## As<sub>2</sub>FePdSe<sub>2</sub> [#4]
GGA-PBEsol results
a: 5.844 Å
unit cell dimension b: 5.839 Å
c lattice constant: 5.860 Å
density: 7.808 g/cm³
average nearest-neighbor distance: 2.352 Å
β (conventional cell): 90.56 deg

## Li2AgBi [Fm-3m]
DFT-LDA results
a: 6.501 Å
density: 7.995 g/cm³
average nearest-neighbor distance: 2.815 Å

## Cr<sub>4</sub>NaO<sub>8</sub> [#1]
PBE+U results
a: 2.991 Å
unit cell dimension b: 7.089 Å
c lattice constant: 7.239 Å

## ordered PbZr<sub>0.6</sub>Ti<sub>0.4</sub>O<sub>3</sub> [#160]
GGA-PBE results
a: 5.812 Å
c lattice constant: 36.32 Å
density: 7.715 g/cm³
average nearest-neighbor distance: 2.076 Å

## hexagonal Ni2In [P63/mmc]
r²SCAN results
a: 4.268 Å
c lattice constant: 5.190 Å
density: 9.418 g/cm³
average nearest-neighbor distance: 2.508 Å
expt.: a = 4.179, c = 5.131 Å (ε, NiAs (B8) type, 33.3 at.% In)

## Cl<sub>2</sub>P<sub>2</sub>PtZr [#6], +1% uniaxial deformation along [100]
PBE+D3(BJ) results
a: 4.495 Å
unit cell dimension b: 3.904 Å
c lattice constant: 7.111 Å
density: 5.586 g/cm³
average nearest-neighbor distance: 2.391 Å
shortest P–X distance (X in the first shell): 2.291 Å

## CdSiSeTe2 [R3m], -2.4% biaxial strain in the (0001) plane
rVV10 results
a: 3.804 Å
c lattice constant: 31.61 Å
density: 5.968 g/cm³
average nearest-neighbor distance: 2.798 Å
shortest Se–X distance (X in the first shell): 2.724 Å
longest center-to-vertex distance in the Se coordination polyhedron: 2.916 Å

## CdO<sub>2</sub>Sn [#99], under 3 GPa pressure
r2SCAN+D3(BJ) results
a: 3.852 Å
c lattice constant: 4.193 Å
density: 7.023 g/cm³
average nearest-neighbor distance: 2.171 Å
shortest Sn–X distance (X in the first shell): 2.150 Å
longest center-to-vertex distance in the Sn coordination polyhedron: 2.150 Å

## S<sub>4</sub>VW [#187]
PBE+D3(BJ) results
a: 3.149 Å
c lattice constant: 11.85 Å
density: 5.923 g/cm³
average nearest-neighbor distance: 2.376 Å

## Ag<sub>2</sub>Se [#224], under 1.5 GPa pressure
DFT-LDA results
a: 5.469 Å
density: 5.982 g/cm³
average nearest-neighbor distance: 2.368 Å
shortest Ag–X distance (X in the first shell): 2.368 Å
longest center-to-vertex distance in the Ag coordination polyhedron: 2.368 Å
volumetric strain: -2.677 %
expt.: Ag2Se (P212121) at ambient pressure: density = 8.19 g/cm³

## Gd<sub>2</sub>Ge<sub>2</sub>In [#127]
PBE+U results
a: 7.500 Å
c lattice constant: 4.238 Å
expt.: a = 7.339, c = 4.23 Å (120 K, diffraction)

## GeSi3O8 [P2/m], -1% biaxial strain in the (001) plane
GGA-PBE results
a: 4.248 Å
unit cell dimension b: 2.719 Å
c lattice constant: 8.689 Å
density: 4.713 g/cm³
average nearest-neighbor distance: 1.795 Å
shortest Si–X distance (X in the first shell): 1.772 Å

## Ru2Ni2Cu [C2/m], -2.4% biaxial strain in the (100) plane
GGA-PBEsol results
a: 8.569 Å
unit cell dimension b: 2.519 Å
c lattice constant: 6.097 Å
density: 10.96 g/cm³
average nearest-neighbor distance: 2.461 Å
shortest Ni–X distance (X in the first shell): 2.427 Å

## AlBN<sub>2</sub> [#156], (0001)-plane biaxial strain: +1%
GGA-PBEsol results
a: 2.880 Å
c lattice constant: 4.648 Å
density: 3.273 g/cm³
average nearest-neighbor distance: 1.647 Å
shortest Al–X distance (X in the first shell): 1.809 Å
longest center-to-vertex distance in the Al coordination polyhedron: 1.892 Å

## AgO4I [I-42m], +2.4% biaxial strain in the (001) plane
PBE+D3(BJ) results
a: 5.345 Å
density: 4.964 g/cm³
relative change in the (001) interplanar spacing: -2.949 %
expt.: unstrained AgO4I (I41/a): density = 5.57 g/cm³

## AlGa<sub>2</sub>In<sub>3</sub>N<sub>6</sub> [#8], under 8 GPa pressure
GGA-PBE results
a: 12.23 Å
unit cell dimension b: 3.312 Å
c lattice constant: 7.957 Å
density: 6.349 g/cm³
average nearest-neighbor distance: 1.984 Å
shortest Al–X distance (X in the first shell): 1.882 Å

## AsInPd<sub>5</sub> [#123], (001)-plane biaxial strain: +3%
GGA-PBEsol results
a: 4.110 Å
c lattice constant: 6.751 Å
density: 10.51 g/cm³
average nearest-neighbor distance: 2.600 Å
shortest Pd–X distance (X in the first shell): 2.513 Å
longest center-to-vertex distance in the Pd coordination polyhedron: 2.906 Å
expt.: unstrained AsInPd5 (tetragonal, P4/mmm): a = 3.966, c = 6.931 Å

## Eu<sub>4</sub>Si<sub>5</sub>Zn<sub>3</sub> [#187]
PBE+U results
a: 4.223 Å
c lattice constant: 17.89 Å

## ordered Hg<sub>0.25</sub>Zn<sub>0.75</sub>S<sub>0.875</sub>Se<sub>0.125</sub> [#156], (11-20)-plane biaxial strain: -1%
GGA-PBE results
a: 3.933 Å
c lattice constant: 25.89 Å
density: 5.201 g/cm³
average nearest-neighbor distance: 2.376 Å
shortest S–X distance (X in the first shell): 2.332 Å
longest center-to-vertex distance in the S coordination polyhedron: 2.542 Å

## Si2P2O [Cmc21], +2% biaxial strain in the (001) plane
GGA-PBE results
a: 10.31 Å
unit cell dimension b: 6.495 Å
c lattice constant: 5.893 Å
density: 2.258 g/cm³
average nearest-neighbor distance: 1.914 Å
shortest O–X distance (X in the first shell): 1.688 Å

## Al<sub>2</sub>NP [#156], (0001)-plane biaxial strain: -0.75%
GGA-PBE results
a: 3.467 Å
c lattice constant: 5.820 Å
density: 2.712 g/cm³
average nearest-neighbor distance: 2.037 Å
shortest N–X distance (X in the first shell): 1.915 Å
longest center-to-vertex distance in the N coordination polyhedron: 2.062 Å

## tetragonal BaF<sub>4</sub>Sn, (001)-plane biaxial strain: -2.4%
PBE+D3(BJ) results
a: 4.290 Å
c lattice constant: 11.21 Å
density: 5.346 g/cm³
average nearest-neighbor distance: 2.338 Å
shortest Sn–X distance (X in the first shell): 2.125 Å
longest center-to-vertex distance in the Sn coordination polyhedron: 2.250 Å
expt.: unstrained BaF4Sn (P4/nmm): a = 4.352 Å (298 K, neutron powder diffraction); unstrained BaF4Sn (tetragonal, P4/nmm): density = 5.15 g/cm³ (X-ray density)

## FeNb<sub>2</sub>O<sub>7</sub>Rb [#26]
PBE+U results
a: 11.07 Å
unit cell dimension b: 5.169 Å
c lattice constant: 5.359 Å

## BrCs<sub>3</sub>I<sub>2</sub> [#123], (001)-plane biaxial strain: +1%
GGA-PBEsol results
a: 4.466 Å
c lattice constant: 13.23 Å
density: 4.608 g/cm³
average nearest-neighbor distance: 3.831 Å
shortest Br–X distance (X in the first shell): 3.772 Å
longest center-to-vertex distance in the Br coordination polyhedron: 3.772 Å

## Ba3HfTi2O9 [Pmm2], +1.6% uniaxial strain along [010]
r²SCAN results
a: 4.046 Å
unit cell dimension b: 12.27 Å
c lattice constant: 4.110 Å
density: 6.759 g/cm³
average nearest-neighbor distance: 2.130 Å
shortest O–X distance (X in the first shell): 1.837 Å

## La<sub>2</sub>LuO<sub>6</sub>Y [#6]
GGA-PBE results
remark: doubtful
a: 6.042 Å
unit cell dimension b: 3.857 Å
c lattice constant: 6.454 Å
average nearest-neighbor distance: 2.287 Å

## O<sub>4</sub>SiZr [#115], under 5 GPa pressure
GGA-PBEsol results
remark: doubtful
a: 3.308 Å
c lattice constant: 5.332 Å
average nearest-neighbor distance: 1.883 Å
⟨d⟩ from the Zr site to its 4 NNs: 1.947 Å

## Ru3Ni3P4 [Pmm2], +0.8% uniaxial strain along [001]
GGA-PBE results
a: 3.276 Å
unit cell dimension b: 6.636 Å
c lattice constant: 6.008 Å
density: 7.669 g/cm³
average nearest-neighbor distance: 2.258 Å
shortest P–X distance (X in the first shell): 2.197 Å

## Sr2HfSnO6 [P4/mmm]
GGA-PBEsol results
a: 4.087 Å
c lattice constant: 8.118 Å
density: 6.960 g/cm³
average nearest-neighbor distance: 2.201 Å

## GaInO<sub>3</sub> [#161]
GGA-PBEsol results
a: 5.261 Å
c lattice constant: 13.80 Å
density: 7.003 g/cm³
average nearest-neighbor distance: 1.978 Å

## Cd<sub>2</sub>GeO<sub>6</sub>Ti [#146], (0001)-plane biaxial strain: -1%
GGA-PBE results
a: 5.207 Å
c lattice constant: 15.24 Å
density: 6.146 g/cm³
average nearest-neighbor distance: 1.967 Å
shortest Ti–X distance (X in the first shell): 1.916 Å
longest center-to-vertex distance in the Ti coordination polyhedron: 2.056 Å

## rhombohedral Sb [#166], (0001)-plane biaxial strain: -1.2%
GGA-PBEsol results
a: 4.272 Å
c lattice constant: 11.19 Å
density: 6.857 g/cm³
average nearest-neighbor distance: 2.922 Å
shortest Sb–X distance (X in the first shell): 2.922 Å
longest center-to-vertex distance in the Sb coordination polyhedron: 3.281 Å
expt.: unstrained Sb (grey, R-3m): density = 6.68 g/cm³ (293 K); unstrained Sb (grey, rhombohedral, R-3m): a = 4.308 Å